Computed values

Within PBEsol, monoclinic ordered W₀.₃₇₅Mo₀.₆₂₅ in C2 (+2.4% biaxial strain in the (001) plane, other dimensions held) (remark: doubtful) is found to have an energy difference ΔE with respect to the unstrained lattice of 33.87 meV per atom.

orthorhombic HfSn₃O₈ in Immm was studied in PBE, where its mass per unit volume equals 7.233 g/cm³, its ⟨dNN⟩ equals 2.093 Å, its lattice parameter a equals 6.485 Å, its cell parameter along the b axis equals 6.837 Å, its lattice constant c equals 6.862 Å and its average distance from the Sn site to its 6 nearest neighbors equals 2.096 Å.

Within PBEsol, rhombohedral Hf₂Zr₂WC₅ in R-3m (+0.5% biaxial strain in the (0001) plane) is found to have an electronic density of states near the Fermi level (within about 0.2 eV) of 0.231 states/eV per atom, an energy difference ΔE with respect to the unstrained lattice of 0.984 meV per atom and an average in-plane normal stress (+ tensile, − compressive) of 2.652 GPa.

tetragonal MgScGaC₂ in P-4m2 was studied in r2SCAN, where its lowest optical phonon frequency at Γ (imaginary shown as negative) equals -97.85 1/cm.

tetragonal GaAlO₃ in I4/mcm (at 16 GPa) was studied in PBEsol, where its calculated smallest direct gap equals 0.642 eV. Experiment gives GaAlO3 (alloy, R-3c) a band gap of 6.45 eV (film, XPS energy-loss onset).

Within WC, BiGaO3 in P63/mmc is found to have an orientationally averaged effective hole mass (harmonic average) of 1.296 m_0.

Within PBE, Li2NiZrO4 in C2/m (-2.4% uniaxial strain along [010], other dimensions held) is found to have a magnetization M of 0.25 μB per atom.

Within PBE, rhombohedral ordered InP₀.₂₅As₀.₂₅Sb₀.₅ in R3m (-1.5% biaxial strain in the (0001) plane) (remark: doubtful) is found to have an electronic density of states near the Fermi level (within about 0.2 eV) of 0.051 states/eV per atom.

Within PET-OMat-S (machine-learned potential), cubic Hf₃InN₄ in Pm-3m is found to have a K0 of 221 GPa.

tetragonal PtGe₄ in P4/nbm was studied in MACE-MPA-0 (machine-learned potential) (remark: without LO-TO splitting), where its top zone-centre optical mode equals 168 1/cm.

Within rSCAN, orthorhombic ordered In₀.₈Al₀.₂P₀.₈As₀.₂ in Imm2 (remark: doubtful: it includes the strain energy of another functional's geometry) is found to have a heat of formation of -0.43 eV/atom.

Within PET-OMat-S+D3(BJ) (machine-learned potential), zeta-Nb₂O₅ is found to have a mean atomic volume of 12.4 Å³/atom. When it is measured, the volume is 11.91 Å³/atom (diffraction).

orthorhombic AlGa₂PAs₂ in Imm2 was studied in PBEsol, where its lowest optical phonon frequency at Γ (imaginary shown as negative) equals 76.50 1/cm.

tetragonal ZrAl in P4/mmm (+1.6% uniaxial strain along [001]) was studied in EAM (force field), where its energy difference ΔE with respect to the unstrained lattice equals 0.410 meV per atom and its axial stress under uniaxial loading (tensile positive) equals 0.416 GPa.

tetragonal CuBiTe₂ in P-4m2 was studied in PBEsol, where its heat of formation equals 0.01 eV/atom. In the lab, CuBiTe2 (phase not stated) shows a formation enthalpy of -61.3 kJ/mol (298 K, EMF).

orthorhombic Ta₂O₅ in Cmmm (+2% uniaxial strain along [010]) was studied in PET-OMAD-S (machine-learned potential), where its energy difference ΔE with respect to the unstrained lattice equals 4.201 meV per atom and its axial stress under uniaxial loading (tensile positive) equals 4.872 GPa.

TaRhCo2 in P4/mmm was studied in PET-OMat-S (machine-learned potential), where its K0 equals 239 GPa.

Within PBE, cubic SrHfO₃ in Pm-3m (on the lattice of SrTiO3) is found to have a modulus of rigidity (Hill average) of 138.1 GPa, a Hill Young's modulus EH of 358.5 GPa, a C11 of 617.8 GPa, a C12 of 135.3 GPa and a C44 of 93.35 GPa. Experiment gives unstrained SrHfO3 (Pnma) a Young's modulus of 219.8 GPa (polycrystal). Experiment gives unstrained SrHfO3 (orthorhombic perovskite, Pnma) a shear modulus of 87.9 GPa (ceramic, 298 K, 91% dense, ultrasonic pulse-echo).

Within revPBE+U, trigonal ordered HgS₀.₅Te₀.₅ in P3m1 (remark: without LO-TO splitting) is found to have a top zone-centre optical mode of 210 1/cm.

Within HSE06@PBE, BaSrZr2O6 in R3m (+0.75% biaxial strain in the (0001) plane) is found to have a calculated energy band gap of 5.13 eV.

Within LDA, cubic Au₃Mg in Pm-3m is found to have a C44 of 51.30 GPa, a Poisson's ratio from the Hill-averaged bulk and shear moduli of 0.395, a speed of sound (longitudinal, polycrystalline) of 3.500 km s⁻¹, a speed of sound (shear waves, polycrystal) of 1.460 km s⁻¹ and a Debye temperature derived from elastic moduli of 192.7 K.

orthorhombic ZnSiO₃ in Imm2 (+2% biaxial strain in the (010) plane) was studied in rigid-ion Morse (force field), where its energy difference ΔE with respect to the unstrained lattice equals 8.534 meV per atom and its average in-plane normal stress (+ tensile, − compressive) equals 7.184 GPa.

hexagonal Gd₃Hf₂AuBi₃ in P6₃/mcm was studied in PBE+U, where its magnetization M equals 2.47 μB per atom.

Within PBEsol, InGa2P3 in P3m1 is found to have a modulus of rigidity (Hill average) of 43.61 GPa, a Hill Young's modulus EH of 110.0 GPa, a C11 of 140.3 GPa, a C12 of 46.15 GPa and a C13 of 39.77 GPa.